Formula & System & Method & Calculated max. energy gap near EF [eV] & Calculated highest occupied to lowest unoccupied eigenvalue gap [eV] & expt. \\
\hline
scheelite-type VYO₄ & ruthenium substitutional on vanadium (Ru_V), 1 of 4 replaced & DFT (r2SCAN) & 1.309 & 0.630 & undoped VYO4 (zircon, I41/amd): band gap = 3.8 eV (single crystal, optical absorption and reflectance) \\